First-principles data

* Pb2SrS3 [P-3m1]: r²SCAN cell volume per atom 27.1 Å3/atom
* HfRh2Co [P4/mmm]: HSE12 lowest optical phonon frequency at Γ (imaginary shown as negative) 139.2 cm-1
* ZrCoNiZn [F-43m], +1% uniaxial strain along [111], other dimensions held: LDA near-Fermi-level density of states (DOS, window half-width ≈ 0.2 eV) 0.816 states/eV per atom, Fermi velocity averaged over the Fermi surface 3.184 10⁵ m/s, energy difference ΔE with respect to the unstrained lattice 1.106 meV atom⁻¹, uniaxial stress σ (positive in tension) 2.694 GPa
* In2Al5As6Sb [R3m]: r²SCAN formation energy from the elements -0.47 eV/atom
* CaCuF4 [P21/c]: HSE06 formation energy from the elements -2.95 eV/atom
* TlGe2Sb [I-42d]: PBEsol bulk modulus 44 GPa
* NaPS2 [C2/c]: PBEsol conduction-band effective mass 0.44 m_e
* V2Ag3Au5 [Amm2]: r²SCAN cell volume per atom 17.0 Å3/atom
* Au3Cu [P4/mmm]: PBEsol near-Fermi-level density of states (DOS, window half-width ≈ 0.2 eV) 0.295 states/eV per atom, Fermi velocity averaged over the Fermi surface 10.94 10⁵ m/s, Drude plasma energy ħω_p averaged over directions 8.492 eV, Drude plasma frequency for light polarized in the basal plane 8.565 eV, free-carrier plasma energy in the c direction 8.343 eV, direction-averaged resistivity scaling figure of merit (ρ0λ) 8.350 10⁻¹⁶ Ω m²
* Ba2BN2Cl [R-3m]: PBEsol mean long-wavelength refractive index 1.917, double refraction (ne − no) 0.019
* RhRuAl2 [Fm-3m]: PBEsol formation energy from the elements -0.90 eV/atom
* HfMoGaC [P-3m1]: PBEsol cell volume per atom 14.4 Å3/atom
* RuAl5 [P4/mmm]: PBEsol cell volume per atom 15.4 Å3/atom
* GaPOSeS2 [P1]: TASK conduction-band effective mass 0.90 m_e
* Cs5NaH4F2 [Cmmm]: r²SCAN density 3.553 g/cm³, mean NN distance 2.740 angstrom, lattice parameter a 6.101 angstrom, lattice parameter b 18.33 angstrom, lattice constant c 6.096 angstrom, mean bond length at the Cs site for 6-fold coordination 3.126 angstrom
* Cd2PbSTe2 [P3m1], on the lattice of Cd2HgSTe2: PBEsol calculated energy band gap 0.85 eV
* Ca3PCl3 [Pm-3m]: TPSSh calculated minimum direct energy gap 2.597 eV
* NbMn4In [F-43m]: WC near-Fermi-level density of states (DOS, window half-width ≈ 0.2 eV) 1.268 states/eV per atom, spin polarisation of the electronic states near the Fermi level -13.79 %, maximum local spin moment 2.321 μB
* TiCuB [Cmcm]: r²SCAN+SOC cell volume per atom 10.8 Å3/atom
* Ti3MoC2N2 [Cmmm]: HSE06 calculated energy band gap 0.00 eV
* RbO3 [P21]: HSE12 (remark: doubtful: it relaxed to a cell whose proportions differ from the given one's by over 8%) lowest optical phonon frequency at Γ (imaginary shown as negative) -934.1 cm-1
* MgIn2 [R32]: PET-OMAD-S (machine-learned potential) cell volume per atom 23.8 Å3/atom
* GaAl2B2N5 [Cm], shear strain of +3.6% between the [001] and [010] directions: PET-MAD-S 1.6 (machine-learned potential) (remark: without LO-TO splitting) maximum zone-center phonon frequency (no LO-TO splitting) 1017 cm-1
* PbAg2Se2 [P-3m1]: PET-OMAD-S (machine-learned potential) (remark: without LO-TO splitting) maximum zone-center phonon frequency (no LO-TO splitting) 168 cm-1
* α-Ti, -2.4% (10-10) biaxial strain: r²SCAN cell volume per atom 16.9 Å3/atom; vs lab value: unstrained Ti (P63/mmc): volume 17.66 Å³/atom (diffraction)
* SrIr2As2 [I4/mmm]: r²SCAN ρ0λ along c 12.31 10⁻¹⁶ Ω m²
* hexagonal Be3N2: PBEsol lowest optical phonon frequency at Γ (imaginary shown as negative) 239.8 cm-1, κph ∥ c at 300 K 20.57 W/m-K
* La4SeS3Cl4 [Pm]: HISS+SOC hole conductivity effective mass (directional harmonic mean) 0.742 m_e, mixing enthalpy with respect to Pnma LaSeCl and Pnma LaSCl 3.721 meV atom⁻¹
* AgHg2GaSe2S2 [Cm]: evGW0@r²SCAN calculated energy band gap 0.63 eV
* Al2O3 [C2/m], in the Ga2O3 lattice: r²SCAN mean NN distance 1.840 angstrom, average distance from the Al site to its first coordination shell 1.930 angstrom
* Ca2PdAu [Fm-3m], -0.5% (110) biaxial strain: HSE06 cell volume per atom 23.2 Å3/atom
* Tl4I3Cl [Cm]: r²SCAN+rVV10 (remark: doubtful) hole conductivity effective mass (directional harmonic mean) 1.001 m_e